Relaxed structures from a DFT study of Mo on Sb's site in Sb2S3 (Pnma)

They can include metastable forms and reference structures, such as a clean host or a free molecule. Learned potentials proposed many of the starting structures, and made any amorphous part.

A periodic cell (1 Mo, 36 S and 23 Sb atoms, charge +3), relaxed in DD-RSH-CAM with forces of up to 0.11 eV/Å left:
60
Lattice="0 0 -11.2231 0 -11.4668 0 -11.522 0 0" pbc="T T T"
Sb -7.729 -10.281 -11.191
Sb -5.458 -6.981 -10.602
S -10.451 -0.683 -10.584
Sb -9.298 -6.848 -10.453
Sb -1.592 -7.039 -10.311
S -2.232 -1.457 -10.168
S -5.821 -1.533 -10.068
S -1.503 -9.493 -9.733
S -9.607 -9.177 -9.66
S -5.545 -9.254 -9.557
Sb -0.174 -2.16 -9.023
Sb -3.96 -2.673 -8.875
S -3.498 -6.481 -8.735
S -7.527 -6.364 -8.742
S -11.395 -6.337 -8.616
Sb -7.649 -2.481 -8.622
S -3.943 -0.633 -7.334
S -7.913 -0.429 -7.33
Sb -7.555 -8.354 -7.206
S -0.153 -0.433 -7.247
Sb -3.702 -8.455 -7.126
Sb -11.328 -8.373 -7.124
S -6.093 -3.361 -6.833
S -1.957 -3.461 -6.62
S -9.731 -3.47 -6.517
S -5.586 -7.286 -6.037
S -9.433 -7.247 -5.943
S -1.781 -7.363 -5.774
Sb -5.901 -1.181 -5.636
Sb -2.105 -1.23 -5.617
Sb -9.771 -1.217 -5.516
Sb -0.19 -4.494 -4.985
Sb -7.933 -4.573 -4.782
Sb -3.984 -4.659 -4.648
S -3.694 -10.055 -4.494
S -11.339 -10.027 -4.544
S -7.546 -10.026 -4.499
S -4.09 -2.313 -3.977
S -7.773 -2.325 -3.831
S -0.12 -2.346 -3.818
Sb -1.736 -8.864 -3.473
Sb -9.43 -8.867 -3.313
Sb -5.621 -8.952 -3.23
S -9.706 -5.241 -3.102
S -2.099 -5.189 -3.098
S -5.849 -5.258 -3.01
S -5.67 -10.937 -1.699
S -9.57 -10.781 -1.717
Sb -9.719 -3.231 -1.661
S -1.523 -10.859 -1.561
Sb -5.861 -3.274 -1.468
Sb -2.049 -3.202 -1.493
S -11.301 -8.102 -1.101
S -3.71 -8.013 -1.036
S -7.529 -7.998 -0.927
S -7.816 -4.262 -0.27
S -0.142 -4.252 -0.319
Mo -11.481 -10.121 -0.178
S -3.9 -4.354 -0.213
Sb -3.849 -10.243 -0.032

A periodic cell (1 Mo, 36 S and 23 Sb atoms, charge +2, net moment 1 μB), relaxed in DD-RSH-CAM:
60
Lattice="0 0 -11.2231 0 -11.4668 0 -11.522 0 0" pbc="T T T"
S -10.386 -0.797 -10.554
Sb -5.481 -6.981 -10.503
Sb -1.622 -7.012 -10.517
Sb -9.363 -6.92 -10.486
S -2.217 -1.459 -10.16
S -5.839 -1.537 -10.049
S -1.521 -9.406 -9.744
S -9.605 -9.253 -9.689
S -5.569 -9.281 -9.552
Sb -0.157 -2.195 -9.005
Sb -3.953 -2.657 -8.86
S -7.516 -6.398 -8.761
S -3.574 -6.482 -8.738
S -11.374 -6.335 -8.726
Sb -7.66 -2.489 -8.615
S -3.958 -0.624 -7.333
S -7.907 -0.433 -7.312
S -0.166 -0.44 -7.252
Sb -11.344 -8.32 -7.204
Sb -7.551 -8.349 -7.172
Sb -3.704 -8.409 -7.139
S -6.1 -3.348 -6.808
S -1.992 -3.466 -6.584
S -9.747 -3.461 -6.51
S -5.602 -7.292 -5.977
S -9.448 -7.216 -5.967
S -1.775 -7.326 -5.836
Sb -5.925 -1.157 -5.616
Sb -2.12 -1.222 -5.608
Sb -9.811 -1.209 -5.517
Sb -0.168 -4.51 -4.92
Sb -7.923 -4.558 -4.775
Sb -3.958 -4.627 -4.686
S -3.675 -10.073 -4.474
S -11.345 -10.026 -4.536
S -7.552 -10.014 -4.492
S -4.091 -2.303 -3.953
S -7.786 -2.305 -3.828
S -0.135 -2.33 -3.807
Sb -1.73 -8.912 -3.41
Sb -9.452 -8.857 -3.276
Sb -5.622 -8.965 -3.224
S -9.722 -5.207 -3.089
S -2.101 -5.182 -3.088
S -5.863 -5.233 -3.032
S -5.627 -10.96 -1.706
S -9.579 -10.801 -1.713
S -1.524 -10.872 -1.572
Sb -9.728 -3.186 -1.625
Sb -5.882 -3.26 -1.488
Sb -2.06 -3.191 -1.483
S -11.309 -8.033 -1.054
S -7.514 -8.041 -0.983
S -3.677 -8.041 -1.033
S -7.83 -4.254 -0.272
S -0.137 -4.254 -0.333
Mo -11.393 -10.187 -0.172
S -3.923 -4.34 -0.229
Sb -7.602 -10.298 -0.006
Sb -3.726 -10.256 -0.004

A periodic cell (1 Mo, 36 S and 23 Sb atoms, charge +1, net moment 2 μB), relaxed in DD-RSH-CAM with forces of up to 0.14 eV/Å left:
60
Lattice="0 0 -11.2231 0 -11.4668 0 -11.522 0 0" pbc="T T T"
Sb -3.601 -10.313 -11.191
Sb -1.628 -7.003 -10.573
Sb -9.411 -6.918 -10.578
Sb -5.522 -6.981 -10.465
S -10.313 -0.932 -10.527
S -2.169 -1.481 -10.153
S -5.83 -1.523 -10.051
S -1.541 -9.358 -9.71
S -9.616 -9.246 -9.717
S -5.626 -9.262 -9.525
Sb -0.117 -2.299 -9.023
Sb -3.946 -2.645 -8.859
S -7.557 -6.365 -8.776
S -11.377 -6.328 -8.782
S -3.654 -6.439 -8.747
Sb -7.664 -2.481 -8.627
S -3.93 -0.614 -7.336
S -0.149 -0.499 -7.277
S -7.906 -0.43 -7.324
Sb -3.704 -8.356 -7.162
Sb -11.392 -8.271 -7.175
Sb -7.569 -8.301 -7.193
S -6.083 -3.339 -6.834
S -1.995 -3.48 -6.56
S -9.733 -3.459 -6.499
S -5.627 -7.297 -5.953
S -9.473 -7.176 -5.951
S -1.796 -7.232 -5.927
Sb -5.941 -1.161 -5.613
Sb -2.121 -1.217 -5.61
Sb -9.828 -1.185 -5.53
Sb -0.173 -4.502 -4.951
Sb -7.921 -4.558 -4.767
Sb -3.966 -4.65 -4.657
S -11.383 -10.004 -4.533
S -7.588 -10.034 -4.506
S -3.693 -10.12 -4.444
S -4.083 -2.314 -3.967
S -7.755 -2.296 -3.841
S -0.125 -2.327 -3.82
Sb -9.482 -8.879 -3.285
Sb -5.633 -9.014 -3.241
Sb -1.768 -8.993 -3.208
S -9.686 -5.185 -3.082
S -2.091 -5.18 -3.084
S -5.853 -5.238 -3.004
S -5.639 -10.994 -1.709
S -9.589 -10.829 -1.704
S -1.563 -10.907 -1.567
Sb -9.709 -3.145 -1.623
Sb -5.872 -3.241 -1.493
Sb -2.053 -3.173 -1.491
S -11.361 -7.966 -1.069
S -7.53 -8.052 -1.017
S -3.7 -8.095 -1.005
S -0.114 -4.252 -0.36
S -7.819 -4.223 -0.272
S -3.909 -4.324 -0.235
Mo -11.241 -10.174 -0.073
Sb -7.501 -10.291 -0.028

A periodic cell (1 Mo, 36 S and 23 Sb atoms, net moment 3 μB), relaxed in DD-RSH-CAM:
60
Lattice="0 0 -11.2231 0 -11.4668 0 -11.522 0 0" pbc="T T T"
Sb -3.545 -10.338 -11.21
Sb -1.651 -7.013 -10.588
Sb -9.43 -6.946 -10.574
Sb -5.533 -6.998 -10.451
S -10.258 -1.019 -10.441
S -2.171 -1.492 -10.151
S -5.846 -1.534 -10.042
S -1.55 -9.336 -9.685
S -9.537 -9.229 -9.653
S -5.606 -9.221 -9.451
Sb -0.141 -2.37 -9.015
S -3.608 -6.403 -8.766
S -11.37 -6.312 -8.803
S -7.553 -6.309 -8.781
Sb -3.962 -2.647 -8.848
Sb -7.693 -2.476 -8.642
S -3.958 -0.615 -7.343
S -0.182 -0.528 -7.291
S -7.915 -0.424 -7.32
Sb -7.531 -8.266 -7.242
Sb -3.677 -8.324 -7.188
Sb -11.362 -8.238 -7.197
S -6.107 -3.332 -6.816
S -9.749 -3.456 -6.5
S -2.037 -3.485 -6.534
S -5.592 -7.271 -5.977
S -9.453 -7.161 -5.958
S -1.767 -7.203 -5.933
Sb -2.143 -1.21 -5.607
Sb -5.974 -1.141 -5.616
Sb -9.87 -1.182 -5.539
Sb -0.162 -4.526 -4.891
Sb -7.931 -4.552 -4.759
Sb -3.947 -4.625 -4.7
S -3.674 -10.102 -4.489
S -11.376 -10.013 -4.531
S -7.565 -10.019 -4.55
S -4.102 -2.304 -3.949
S -7.785 -2.286 -3.832
S -0.149 -2.314 -3.822
Sb -9.467 -8.933 -3.265
Sb -5.621 -9.042 -3.246
Sb -1.758 -9.028 -3.2
S -9.723 -5.155 -3.066
S -2.1 -5.17 -3.078
S -5.875 -5.219 -3.021
S -5.617 -11.012 -1.749
S -9.502 -10.877 -1.709
S -1.579 -10.956 -1.592
Sb -9.74 -3.096 -1.583
Sb -5.895 -3.226 -1.525
Sb -2.077 -3.157 -1.493
S -11.347 -7.999 -1.07
S -7.494 -8.075 -1.013
S -3.685 -8.109 -1.005
S -0.14 -4.246 -0.361
S -3.932 -4.309 -0.258
S -7.847 -4.197 -0.284
Sb -7.527 -10.329 -0.048
Mo -11.231 -10.194 -0.03

A periodic cell (1 Mo, 36 S and 23 Sb atoms, charge -1, net moment 2 μB), relaxed in DD-RSH-CAM:
60
Lattice="0 0 -11.2231 0 -11.4668 0 -11.522 0 0" pbc="T T T"
Sb -3.557 -10.309 -11.216
Sb -1.633 -6.965 -10.621
Sb -9.42 -6.923 -10.568
S -10.464 -0.948 -10.605
Sb -5.524 -6.967 -10.439
S -5.881 -1.47 -10.092
S -2.249 -1.48 -10.09
S -1.577 -9.298 -9.704
S -9.565 -9.217 -9.667
S -5.618 -9.196 -9.446
Sb -0.163 -2.334 -9.053
Sb -4.055 -2.634 -8.852
Sb -7.795 -2.517 -8.908
S -11.378 -6.312 -8.804
S -7.569 -6.313 -8.765
S -3.626 -6.377 -8.748
Sb -7.543 -8.289 -7.258
S -7.788 -0.594 -7.293
S -4 -0.64 -7.282
S -0.131 -0.519 -7.287
Sb -11.381 -8.252 -7.205
Sb -3.692 -8.31 -7.198
S -9.703 -3.489 -6.51
S -5.892 -3.495 -6.471
S -2.033 -3.487 -6.537
S -5.615 -7.268 -5.977
S -9.469 -7.181 -5.976
S -1.774 -7.196 -5.946
Sb -9.77 -1.214 -5.605
Sb -2.098 -1.238 -5.584
Sb -5.924 -1.228 -5.54
Sb -7.889 -4.557 -4.803
Sb -4.024 -4.573 -4.8
Sb -0.172 -4.564 -4.807
S -3.68 -10.081 -4.483
S -11.391 -9.989 -4.519
S -7.582 -10.007 -4.547
S -7.805 -2.334 -3.776
S -3.945 -2.334 -3.801
S -0.122 -2.323 -3.809
Sb -5.63 -9.017 -3.254
Sb -9.467 -8.895 -3.288
Sb -1.772 -8.975 -3.213
S -9.737 -5.191 -3.048
S -5.865 -5.228 -3.04
S -2.025 -5.204 -3.045
S -5.64 -10.987 -1.76
S -9.526 -10.83 -1.719
S -1.609 -10.912 -1.608
Sb -9.741 -3.152 -1.6
Sb -5.857 -3.234 -1.556
Sb -2.027 -3.219 -1.541
S -11.37 -7.936 -1.081
S -3.709 -8.076 -1.007
S -7.498 -8.046 -1.013
S -3.93 -4.308 -0.259
S -0.088 -4.254 -0.264
S -7.806 -4.21 -0.281
Sb -7.551 -10.309 -0.067
Mo -11.276 -10.148 -0.047

A periodic cell (1 Mo, 36 S and 23 Sb atoms, charge -2, net moment 3 μB), relaxed in DD-RSH-CAM:
60
Lattice="0 0 -11.2231 0 -11.4668 0 -11.522 0 0" pbc="T T T"
S -10.45 -0.842 -10.786
Sb -1.782 -6.965 -10.666
Sb -9.544 -6.898 -10.617
Sb -5.636 -7.004 -10.517
S -2.325 -1.44 -10.238
S -6.067 -1.528 -10.047
S -1.649 -9.3 -9.766
S -9.659 -9.205 -9.743
S -5.717 -9.211 -9.478
Sb -4.067 -2.594 -9.017
Sb -11.043 -2.388 -9.041
S -3.695 -6.402 -8.806
S -11.456 -6.311 -8.847
S -7.665 -6.334 -8.815
Sb -7.945 -2.793 -8.661
Sb -7.601 -8.29 -7.289
S -7.792 -0.706 -7.285
S -3.916 -0.653 -7.305
S -11.415 -0.59 -7.261
Sb -3.753 -8.313 -7.232
Sb -11.435 -8.235 -7.231
S -1.948 -3.555 -6.468
S -5.791 -3.545 -6.394
S -9.596 -3.512 -6.336
S -9.525 -7.152 -6.022
S -5.67 -7.246 -6.037
S -1.837 -7.176 -5.986
Sb -1.969 -1.284 -5.633
Sb -5.761 -1.269 -5.549
Sb -9.628 -1.192 -5.513
Sb -7.738 -4.589 -4.684
Sb -3.874 -4.566 -4.69
Sb -0.15 -4.583 -4.664
S -7.657 -9.974 -4.601
S -11.459 -9.934 -4.564
S -3.745 -10.056 -4.532
S -3.866 -2.28 -3.78
S -7.664 -2.367 -3.667
S -0.07 -2.316 -3.746
Sb -9.533 -8.819 -3.36
Sb -5.699 -9.034 -3.266
Sb -1.857 -8.93 -3.261
S -9.659 -5.208 -2.974
S -5.75 -5.21 -2.924
S -1.983 -5.143 -2.92
S -5.719 -11.015 -1.802
S -9.603 -10.763 -1.817
S -1.693 -10.894 -1.68
Sb -9.683 -3.13 -1.6
Sb -5.831 -3.181 -1.463
Sb -1.98 -3.061 -1.309
S -11.461 -7.888 -1.154
S -7.566 -8.047 -1.05
S -3.785 -8.08 -1.043
S -3.873 -4.314 -0.196
S -11.511 -4.215 -0.21
S -7.779 -4.204 -0.238
Sb -7.68 -10.327 -0.103
Mo -11.37 -10.108 -0.144
Sb -3.616 -10.384 -0.025

A periodic cell (1 Mo, 36 S and 23 Sb atoms, charge -3, net moment 2 μB), relaxed in DD-RSH-CAM:
60
Lattice="0 0 -11.2231 0 -11.4668 0 -11.522 0 0" pbc="T T T"
S -10.602 -0.885 -10.856
Sb -1.748 -6.936 -10.623
Sb -9.517 -6.837 -10.626
Sb -5.67 -7.065 -10.451
S -2.323 -1.459 -10.223
S -6.014 -1.528 -10.028
S -1.592 -9.248 -9.759
S -5.739 -9.213 -9.368
S -9.804 -8.994 -9.424
Sb -4.049 -2.642 -9.007
Sb -10.973 -2.379 -8.981
S -3.742 -6.36 -8.822
S -7.617 -6.283 -8.763
S -0.023 -6.136 -8.816
Sb -7.908 -2.744 -8.661
Sb -7.532 -8.29 -7.335
Sb -11.465 -8.128 -7.314
S -7.755 -0.673 -7.274
S -3.871 -0.667 -7.296
S -11.364 -0.556 -7.29
Sb -3.746 -8.237 -7.181
S -1.902 -3.535 -6.459
S -5.771 -3.518 -6.398
S -9.568 -3.494 -6.349
S -9.523 -7.165 -6.034
S -5.678 -7.23 -5.984
S -1.944 -7.037 -5.921
Sb -1.951 -1.269 -5.613
Sb -5.711 -1.263 -5.523
Sb -9.584 -1.181 -5.51
S -0.016 -9.898 -4.657
Sb -7.659 -4.578 -4.707
Sb -3.781 -4.571 -4.675
Sb -0.114 -4.583 -4.675
S -7.646 -10.04 -4.565
S -3.708 -10.008 -4.525
S -3.825 -2.25 -3.796
S -7.638 -2.349 -3.688
S -0.027 -2.318 -3.742
Sb -9.553 -8.819 -3.493
Sb -1.852 -8.887 -3.277
Sb -5.678 -9.113 -3.155
S -9.612 -5.216 -2.993
S -5.722 -5.181 -2.931
S -1.948 -5.103 -2.924
S -9.858 -10.876 -2.081
S -5.572 -11.093 -1.776
S -1.634 -10.806 -1.614
Sb -9.663 -3.15 -1.636
Sb -5.808 -3.157 -1.442
Sb -1.952 -2.969 -1.234
S -3.823 -8.074 -1.051
S -11.377 -7.812 -1.081
S -7.776 -8.152 -0.985
S -3.856 -4.297 -0.208
S -11.497 -4.205 -0.231
S -7.75 -4.202 -0.24
Sb -8.424 -10.442 -0.138
Sb -3.699 -10.37 -0.088
Mo -11.26 -10.025 -0.098

A periodic cell (1 Mo, 36 S and 23 Sb atoms, charge -1, net moment 2 μB), relaxed in DD-RSH-CAM:
60
Lattice="0 0 -11.2231 0 -11.4668 0 -11.522 0 0" pbc="T T T"
Sb -1.654 -6.967 -10.618
Sb -9.449 -6.92 -10.582
S -10.405 -0.91 -10.54
Sb -5.549 -6.971 -10.445
S -5.87 -1.487 -10.077
S -2.227 -1.463 -10.1
S -1.594 -9.296 -9.711
S -9.577 -9.214 -9.678
S -5.632 -9.206 -9.462
Sb -0.15 -2.328 -9.056
Sb -7.767 -2.569 -8.891
Sb -4.025 -2.633 -8.854
S -3.641 -6.385 -8.757
S -11.391 -6.31 -8.806
S -7.578 -6.318 -8.771
Sb -7.554 -8.286 -7.255
S -7.779 -0.616 -7.303
S -3.977 -0.642 -7.285
S -0.128 -0.522 -7.273
Sb -11.389 -8.252 -7.212
Sb -3.702 -8.314 -7.199
S -9.701 -3.493 -6.504
S -5.871 -3.499 -6.477
S -2.019 -3.49 -6.518
S -5.62 -7.267 -5.982
S -9.478 -7.177 -5.981
S -1.783 -7.201 -5.951
Sb -9.743 -1.218 -5.604
Sb -2.077 -1.234 -5.581
Sb -5.906 -1.233 -5.544
Sb -7.878 -4.559 -4.78
Sb -4.007 -4.573 -4.793
Sb -0.16 -4.562 -4.797
S -7.599 -10.011 -4.555
S -3.69 -10.073 -4.496
S -11.399 -9.989 -4.535
S -7.79 -2.327 -3.779
S -3.945 -2.336 -3.789
S -0.107 -2.322 -3.799
Sb -5.646 -9.024 -3.256
Sb -9.483 -8.895 -3.297
Sb -1.782 -8.979 -3.228
S -9.72 -5.179 -3.03
S -5.862 -5.223 -3.029
S -2.019 -5.203 -3.034
S -5.65 -10.992 -1.76
S -9.545 -10.83 -1.73
S -1.624 -10.913 -1.624
Sb -9.729 -3.134 -1.582
Sb -5.847 -3.228 -1.545
Sb -2.021 -3.209 -1.55
S -11.382 -7.922 -1.085
S -7.518 -8.054 -1.018
S -3.72 -8.078 -1.019
S -3.918 -4.299 -0.256
S -7.8 -4.214 -0.275
S -0.078 -4.229 -0.259
Sb -7.583 -10.312 -0.061
Mo -11.298 -10.146 -0.068
Sb -3.583 -10.313 -0.01

A periodic cell (36 S and 24 Sb atoms), relaxed in HSE06:
60
Lattice="0 0 -11.2231 0 -11.4668 0 -11.522 0 0" pbc="T T T"
Sb -11.489 -10.287 -11.202
Sb -7.647 -10.289 -11.219
Sb -9.515 -6.931 -10.483
Sb -5.673 -6.922 -10.469
Sb -1.822 -6.927 -10.468
S -9.623 -1.484 -10.152
S -1.926 -1.459 -10.17
S -5.784 -1.465 -10.123
S -9.566 -9.168 -9.49
S -5.733 -9.162 -9.484
S -1.894 -9.164 -9.483
Sb -7.703 -2.547 -8.876
Sb -3.864 -2.517 -8.872
Sb -0.029 -2.538 -8.912
S -11.477 -6.269 -8.739
S -7.643 -6.277 -8.741
S -3.81 -6.265 -8.737
S -7.719 -0.56 -7.361
S -0.017 -0.561 -7.371
S -3.825 -0.542 -7.357
Sb -11.492 -8.231 -7.178
Sb -7.641 -8.242 -7.2
Sb -3.804 -8.231 -7.204
S -9.614 -3.445 -6.592
S -5.756 -3.422 -6.633
S -1.913 -3.441 -6.571
S -1.886 -7.146 -5.95
S -9.559 -7.176 -5.935
S -5.725 -7.196 -5.927
Sb -9.645 -1.186 -5.651
Sb -5.817 -1.214 -5.604
Sb -1.96 -1.182 -5.628
Sb -7.72 -4.563 -4.85
Sb -0.052 -4.536 -4.883
Sb -3.876 -4.556 -4.848
S -7.678 -10.048 -4.534
S -3.828 -10.024 -4.536
S -0.002 -10.023 -4.541
S -7.675 -2.303 -3.905
S -3.859 -2.302 -3.889
S -0.01 -2.318 -3.868
Sb -9.594 -8.987 -3.273
Sb -5.752 -8.973 -3.287
Sb -1.913 -8.978 -3.25
S -9.572 -5.193 -3.134
S -5.763 -5.193 -3.117
S -1.951 -5.185 -3.136
S -9.592 -10.947 -1.724
S -5.737 -10.944 -1.736
S -1.9 -10.949 -1.722
Sb -9.58 -3.231 -1.588
Sb -5.742 -3.228 -1.577
Sb -1.908 -3.213 -1.598
S -11.497 -8.054 -0.982
S -7.656 -8.055 -0.986
S -3.812 -8.05 -0.992
S -11.503 -4.304 -0.359
S -7.659 -4.3 -0.321
S -3.821 -4.29 -0.33
Sb -3.819 -10.285 -0.006
